Ge0.062Ni0.938O (Fm-3m), randomly substituted solid solution | r²SCAN+U | formation energy per atom -1.2 eV per atom
V1.5Ta0.5GaC (P63/mmc), randomly substituted solid solution | r2SCAN | formation energy per atom -0.6 eV per atom
Sc0.5Mg0.5Se (Fm-3m), random alloy | r2SCAN | formation energy per atom -1.6 eV per atom
Pb15TiO17 (Pmm2) | r²SCAN+rVV10 | formation energy per atom -1.5 eV per atom
Ta3S2 (Aem2) | r2SCAN | formation energy per atom -0.9 eV per atom
NiGe0.5Si0.5 (Pnma), randomly substituted solid solution | r2SCAN | formation energy per atom -0.4 eV per atom
Mg0.5Zn0.5Te (P63mc), random alloy | r²SCAN+rVV10 | formation energy per atom -0.8 eV per atom
CaAlGa3O7 (C2/c), randomly substituted solid solution | r2SCAN | formation energy per atom -2.6 eV per atom
ordered Mg0.8Cd0.2S (P3m1) | r2SCAN | formation energy per atom -1.5 eV per atom
Zr4C3O (Cmmm) | r2SCAN | formation energy per atom -1.5 eV per atom
CsKPb2As2 (P3m1) | r²SCAN+rVV10 | formation energy per atom -0.5 eV per atom
Ta3BGa (P4/mbm), randomly substituted solid solution | r2SCAN | formation energy per atom -0.4 eV per atom
Ge3Te2Se (P3m1) | r²SCAN+rVV10 | formation energy per atom -0.1 eV per atom
Ba4Ti11O26 (P1) | r2SCAN | formation energy per atom -3.4 eV per atom
LiNbO3-type ZnGeO3 | r2SCAN | formation energy per atom -1.7 eV per atom
NaCl-type LaP | r²SCAN+rVV10 | formation energy per atom -1.8 eV per atom [expt.: formation enthalpy = -72.2 kcal/mol (NaCl type)]
Hf0.128W0.872S2 (R3m), randomly substituted solid solution | r²SCAN+rVV10 (remark: The semilocal gap was 0.10 eV narrower at other k-points than at the end members' valleys, so the gap is too wide by about that) | formation energy per atom -1.0 eV per atom
Sr2CuO3 (Immm) | r2SCAN | formation energy per atom -2.3 eV per atom
ThS3 (P21/m) | r²SCAN+rVV10 | formation energy per atom -1.7 eV per atom
Y0.267Sc0.733Si (Cmcm), randomly substituted solid solution | r2SCAN | formation energy per atom -0.9 eV per atom
PtF4 (Fdd2) | r2SCAN | formation energy per atom -1.4 eV per atom [expt.: formation enthalpy = -681.2 kJ/mol (at 298 K, by solution calorimetry)]
GdRu2P2 (I4/mmm) | r2SCAN | formation energy per atom -1.1 eV per atom
Ba2MnTe3 (Pnma) | r²SCAN+rVV10 | formation energy per atom -1.6 eV per atom
FeInO3 (R-3c), randomly substituted solid solution | r²SCAN+U | formation energy per atom -1.8 eV per atom